First-principles data

r2SCAN+rVV10 run on Ta5NiGa3 [P63/mcm] finished: cell volume per atom = 15.8 Å3/atom
r2SCAN+U run on NiCoF6 [C2/m, no. 12] finished: cell volume per atom = 11.9 Å3/atom
DFT-r2SCAN run on Th2Os2In [P4/mbm, no. 127] finished: cell volume per atom = 23.3 Å3/atom
r2SCAN+rVV10 run on CsGaSnTe4 [C2/c, no. 15] finished: cell volume per atom = 44.0 Å3/atom
DFT-r2SCAN run on BaRh5SnGe2 [Cmcm, no. 63] finished: cell volume per atom = 18.8 Å3/atom
r2SCAN+U run on NiMnF6 [R-3, no. 148] finished: cell volume per atom = 11.5 Å3/atom
DFT-r2SCAN run on SrFe4O7 [P312, no. 149] finished: cell volume per atom = 12.7 Å3/atom
r2SCAN+rVV10 run on Sb2O3 [Ama2, no. 40] finished: cell volume per atom = 18.1 Å3/atom; vs experiment: Sb2O3 (Fd-3m): volume = 17.34 Å³/atom (diffraction)
r2SCAN+rVV10 run on KNi2CoO6 [Cm] finished: cell volume per atom = 12.6 Å3/atom
r2SCAN+U+rVV10 run on LuFe2O4 [R-3m, no. 166] finished: cell volume per atom = 12.2 Å3/atom; vs experiment: volume = 12.34 Å³/atom (diffraction)
r2SCAN+rVV10 run on YbZn2Sb2 [P-3m1, no. 164] finished: cell volume per atom = 24.6 Å3/atom
DFT-r2SCAN run on Sr2ReTcO6 [P2_1/c, no. 14] finished: cell volume per atom = 12.4 Å3/atom
DFT-r2SCAN run on Mn2CoAs2 [P2_1/m, no. 11] finished: cell volume per atom = 15.6 Å3/atom
DFT-PBE run on Na2PbO3 [C2/m, no. 12] finished: cell volume per atom = 13.7 Å3/atom
DFT-PBE run on ordered Cs0.5K0.5PbF3 [P4/mmm, no. 123] finished: cell volume per atom = 23.2 Å3/atom
DFT-PBE run on marcasite-type FeSe2 [Pnnm] finished: cell volume per atom = 16.6 Å3/atom; vs experiment: volume = 16.51 Å³/atom (148 K, diffraction)
r2SCAN+U run on Sr2Ni3F12 [R-3, no. 148] finished: cell volume per atom = 13.1 Å3/atom
DFT-PBE run on LiFeCl3 [P6_3/mmc, no. 194] finished: cell volume per atom = 31.1 Å3/atom
DFT-r2SCAN run on EuHgSn [P6_3mc, no. 186] finished: cell volume per atom = 27.6 Å3/atom
r2SCAN+U+rVV10 run on Tl2CoCl4 [Pnma, no. 62] finished: cell volume per atom = 28.0 Å3/atom
DFT-r2SCAN run on Na2PtHgBi2 [I-42d, no. 122] finished: cell volume per atom = 26.4 Å3/atom
r2SCAN+rVV10 run on marcasite-type RuP2 [Pnnm, no. 58] finished: cell volume per atom = 14.5 Å3/atom; vs experiment: volume = 14.42 Å³/atom (diffraction)
DFT-HSE06 run on LiBi2OsO6 [R3, no. 146] finished: cell volume per atom = 12.9 Å3/atom
DFT-PBE run on CaPt [P6_3/mmc, no. 194] finished: cell volume per atom = 24.7 Å3/atom
DFT-PBE run on Li2B2Se5 [Cmcm, no. 63] finished: cell volume per atom = 24.3 Å3/atom; vs experiment: Li2B2Se5 (C2/c): volume = 18.25 Å³/atom (diffraction)
r2SCAN+U run on MnFeF5 [Ima2] finished: cell volume per atom = 11.9 Å3/atom
r2SCAN+D4 run on HgBrCl [Cmc2_1, no. 36] finished: cell volume per atom = 30.7 Å3/atom
r2SCAN+rVV10 run on Na2CuP [P6_3/mmc, no. 194] finished: cell volume per atom = 17.8 Å3/atom; vs experiment: Na2CuP (Cmcm): volume = 20.05 Å³/atom (diffraction)
r2SCAN+U run on Cd2FeOCl5 [P2/m, no. 10] finished: cell volume per atom = 27.4 Å3/atom
DFT-PBE run on GdAu4Si2 [Cmmm] finished: cell volume per atom = 18.7 Å3/atom
r2SCAN+U run on Sr2NiCrO5 [Ima2] finished: cell volume per atom = 13.0 Å3/atom
DFT-r2SCAN run on CsV2AsO8 [P-3, no. 147] finished: cell volume per atom = 16.1 Å3/atom